Computed values

compound & space group & system & method & remark & result & lab value \\
\hline
orthorhombic MoW₂Si₆ & #21 & (100) plane strained biaxially by -1.2% & DFT (PBEsol) & - & volume per atom 13.1 Å3/atom & - \\
InGaSSe & P-6m2 & - & GW (G0W0@PBE) & - & calculated energy gap 1.39 eV & - \\
hexagonal close-packed osmium & - & (0001) plane strained biaxially by +2.25% & DFT (PBEsol) & without LO-TO splitting & highest Γ-point phonon frequency 225 cm-1 & - \\
orthorhombic TiHf₃Si₈ & #21 & (001) plane strained biaxially by +3% & PET-MAD-S 1.6 (machine-learned potential) & - & ΔE vs. the undeformed cell 23.96 meV per atom; mean in-plane stress σ_∥ (positive = tensile) 7.732 GPa & - \\
orthorhombic FeBa₂F₆ & #64 & - & PBE+U & - & total magnetic moment per atom 0.00 Bohr magnetons per atom & - \\
cubic STO & #221 & (001) plane strained biaxially by +0.5% & GW (G0W0@PBE) & - & calculated energy gap 3.15 eV & unstrained SrTiO3 (Pm-3m): band gap 3.2 eV (powder, photoelectrochemical photocurrent spectrum) \\
RbPb2PBr2 & P-6m2 & -2% biaxial strain in the (0001) plane & DFT (r2SCAN) & - & ΔE vs. the undeformed cell 4.493 meV per atom; mean in-plane stress σ_∥ (positive = tensile) -1.091 GPa & - \\
Mg3ZnO4 & Pm-3m & - & RPBE & - & incompressibility 144 GPa & - \\
Sn2GeSi & P3m1 & +1.5% biaxial strain in the (0001) plane, other dimensions held & PET-OMAD-S (machine-learned potential) & - & lowest Γ-point phonon frequency excluding acoustic modes (imaginary reported as negative) 42.32 cm-1 & - \\
monoclinic Mn₃SrO₆ & #12 & - & DFT (r2SCAN) & - & largest local magnetic moment (spin contribution) 3.630 Bohr magnetons & - \\
trigonal TaScSe₂Te₂ & #156 & - & DFT (PBE) & - & average DOS within approximately ±0.2 eV of the Fermi level 0.646 states/eV per atom & - \\
TiMn2 & P63/mmc & -2.25% biaxial strain in the (0001) plane, other dimensions held & DFT (PBEsol) & - & average DOS within approximately ±0.4 eV of the Fermi level 1.226 states/eV per atom; ΔE vs. the undeformed cell 23.46 meV per atom; mean in-plane stress σ_∥ (positive = tensile) -13.80 GPa & - \\